* Cr2O6Po in C2/c, #15: r²SCAN+rVV10 net moment 0.00 μB/atom
* Cs2I4Mg in Fd-3m, #227: r2SCAN net moment 0.00 μB/atom
* FeNi2Pt in P4/mmm: r2SCAN net moment 1.33 μB/atom
* Mn2Mo2O9 in R-3, #148: r²SCAN+U net moment 0.00 μB/atom
* B2TaW in Pmmn, #59: PBE net moment 0.00 μB/atom
* Cs2F12Pd3Zr in R-3m, #166: r2SCAN net moment 0.11 μB/atom
* Eu2GaIr in Amm2, #38: r2SCAN net moment 3.56 μB/atom
* cubic PdSe2: r2SCAN net moment 0.00 μB/atom
* AgFeO7V2 in P-1, #2: r²SCAN+U net moment 0.00 μB/atom
* F8HgPb in P-1, #2: r2SCAN net moment 0.00 μB/atom
* BaLaCoPdO6 in R-3: r²SCAN+U (remark: the magnetic order is undecided) net moment 0.20 μB/atom
* Ta2VC2 in R-3m: r²SCAN+rVV10 net moment 0.00 μB/atom
* LiAlO2 in P41212: PBEsol net moment 0.00 μB/atom
* EuLu2O4 in Pnma: r2SCAN (remark: the magnetic order is undecided) net moment 0.00 μB/atom; vs expt.: saturation moment per atom = 1 μB (powder, in a saturating field, 1.8 K, SQUID magnetization to 5 T)
* Ag4Rh8Te5 in I4/m, #87: r2SCAN net moment 0.00 μB/atom
* Co2CrF6 in P4_2/mnm, #136: PBE+U net moment 0.00 μB/atom